| compound | space group | case | functional | remark | result | expt. |
|---|---|---|---|---|---|---|
| Rb2AgLiTe2 | P-4m2 | - | DFT-PBEsol | - | shear modulus (Hill average) 11.50 GPa; Young's modulus (Hill average) 29.46 GPa; elastic constant C11 43.91 GPa; elastic constant C12 9.13 GPa; elastic constant C13 15.81 GPa; elastic constant C33 32.55 GPa | - |
| TiSnTaS6 | Cm | neutral Sn(i) defect, supercell size: 27 atoms | HSE06+D3(BJ) | - | density of states within about 0.4 eV of the Fermi level 0.319 states/eV per atom | - |
| tetrataenite (FeNi) | - | - | mBEEF | - | net moment 1.72 μB per atom | Fe0.5Ni0.5 (alloy, Fm-3m): saturation moment per atom = 1.65 μB (magnetisation) |
| YNpSb2 | P4/mmm | - | PBEsol+SOC | - | net moment 0.86 μB per atom | - |
| VPtB (001) | Cmcm | thickness t = 7.3 Å | DFT-PBEsol | - | surface energy 3.14 J/m² | - |
| Zr2SeTe3 | P-3m1 | - | rVV10 | - | calculated band gap 0.00 eV | - |
| Ba4In2O | I4_1/amd | - | DFT-HSE06 | - | density of states within about 0.4 eV of the Fermi level 0.176 states/eV per atom | - |
| CrFe5Ni6 (100) | C2/m | thickness t = 12.1 Å | MEAM (force field) | - | surface energy 1.93 J/m² | - |
| Pd2Sn4Sb | R-3m | Co substituting for Pd, 1 in 8 | PBEsol+DMFT | - | largest lasting moment of a d shell in the paramagnet 0.228 μB; largest instantaneous moment of a d shell 1.379 μB | - |
| TaW3SSe7 | Pm | neutral V(Se) defect (site 1 of 7), supercell size: 24 atoms | r2SCAN+rVV10 | - | mean outward shift of the defect site's first shell of neighbours -0.071 Å; largest shift of a host atom 0.101 Å | - |
| Y3NbRu4 | P4/mmm | Ni substituting for Ru (8-fold site), 1 in 16 | PET-OMat-S (machine-learned potential) | - | substitution energy -0.32 eV | - |
| tin sesquioxide | C2/m | - | rVV10 | doubtful | hole mass (harmonic mean over directions) 1.015 m_e | - |
| YAgTiS4 | Imma | - | PET-OMat-S (machine-learned potential) | - | bulk modulus 62 GPa | - |
| BaSn2Te3 | P-3m1 | - | DFT-PBEsol | - | elastic Debye temperature 198.2 K | - |
| Sc6Cu5Zn | Cmmm | W(Sc) defect (next to 7 Cu, 6 Sc and 1 Zn), on 1 of 18 sublattice sites | r2SCAN+SOC | doubtful: it includes the strain energy of another functional's geometry | substitution energy 2.43 eV | - |
| Nb2V3Ru | Cmmm | - | DFT-r2SCAN | - | mean distance from V to its 8 nearest neighbours 2.679 Å | - |